Computed values

crystal; space group; system; expt.; method; remark; result
ZnInAl4As5Te; Pc; -; -; r2SCAN; -; "density ρ 4.45 g/cc; energy relative to competing phases 25 meV/atom; cohesive energy of the solid 3.46 eV/atom"
Hf₅RbN₆; R3̄m, no. 166; -; -; r2SCAN; -; "density ρ 11.34 g/cc; energy relative to competing phases 39 meV/atom; cohesive energy of the solid 6.81 eV/atom; N(EF) 0.20 per eV per atom"
Al₂GaTi; I4/mmm, no. 139; (001) surface plane; -; r2SCAN; -; surface formation energy 1.8 J/m^2
Ir₃Ru₉Pr₅CsSi₁₀Sb₂; Pmm2, no. 25; -; -; r2SCAN; -; "density ρ 8.20 g/cc; energy relative to competing phases 37 meV/atom; N(EF) 0.46 per eV per atom"
Ni₄TmP₂; P4₂/mnm, no. 136; (211) surface plane; -; RPBE; -; "E_ads(H) from RPBE -0.57 eV; E_ads of CH₃ (RPBE) 0.67 eV; RPBE-calculated ΔE_ads(H) − ΔE_ads(CH₃) -1.24 eV"
W₂CrO₉; P1̄, no. 2; (001) surface plane; -; r2SCAN+rVV10; the crystal distorts in a learned potential; "VBM depth below vacuum (semi-local functional) 8.91 eV; electron affinity at the semilocal level 6.54 eV"
GeW₈Se₇S₈; P3m1, no. 156; (0001) surface plane; -; r2SCAN+D4; -; surface formation energy 0.2 J/m^2
AlCa₄Si₃; Imm2, no. 44; -; -; PBEsol; -; mean energy for a set of vacant lattice sites 1.60 eV
Li2CuGa4; P4/mmm; -; -; r2SCAN; -; net magnetization 0.0 Bohr magnetons per atom
LiTa4Os5; C2/m; (110) surface; -; r2SCAN; -; WF 4.3 eV
BaCaBe4N4; P4/nbm; -; -; a fit to the RPA's screening (on r2SCAN's bands); -; inverse screening length 1.35 Å⁻¹
CeSiO; Cmcm, no. 63; -; -; r2SCAN; -; "shear modulus 56 GPa; Young's modulus 130 GPa"
RuDyGeSi; P2₁/m, no. 11; -; -; r2SCAN; -; cell volume per atom 18 Å³/atom
CuLi₃Cs₄Se₂S₂; P4̄m2, no. 115; -; -; rev-vdW-DF2; -; net magnetization 0.0 Bohr magnetons per atom
mullite-type Ga₄Bi₂O₉; -; (001) surface plane; -; r2SCAN; -; surface formation energy 0.8 J/m^2
Mg₃TeSe₂; Cc, no. 9; -; -; r2SCAN+rVV10; -; "density ρ 3.51 g/cc; energy relative to competing phases 27 meV/atom; cohesive energy of the solid 3.52 eV/atom"
Ti4Cu2O; Fd-3m; -; -; r2SCAN; the magnetic order is undecided; net magnetization 0.3 Bohr magnetons per atom
Ba3HfO5; Amm2; -; -; derived from the study of a defect (r2SCAN, against HSE06's band edges), and from the study of self-trapping (r2SCAN, with the carrier's self-interaction removed); -; hole-to-proton replacement energy -1.28 eV
NbNaN₂; P2₁/c, no. 14; -; -; r2SCAN; -; cell volume per atom 12 Å³/atom
stannite Cu2HgGeTe4; I-42m; (112) surface; -; RPBE; -; "E_ads(H) from RPBE -0.21 eV; E_ads of CO (RPBE) -0.54 eV; RPBE-calculated ΔE_ads(H) − ΔE_ads(CO) 0.33 eV"
AlCuCl₄; I4̄, no. 82; -; AlCuCl4 (Pna21): volume = 25.06 Å³/atom (293 K, diffraction); HSE06; -; cell volume per atom 28 Å³/atom
HfCu₂AgLiTe₂S₂; Cmm2, no. 35; -; -; r2SCAN; -; "shear modulus 20 GPa; Young's modulus 51 GPa"
SmOI; P4/nmm; -; -; r2SCAN; 4f moments left out; net magnetization 0.0 Bohr magnetons per atom
PbVNi₂; Pmm2, no. 25; (001) surface plane, slab: large; -; RPBE; -; "E_ads(H) from RPBE -0.18 eV; E_ads of OH (RPBE) 0.78 eV; RPBE-calculated ΔE_ads(H) − ΔE_ads(OH) -0.96 eV"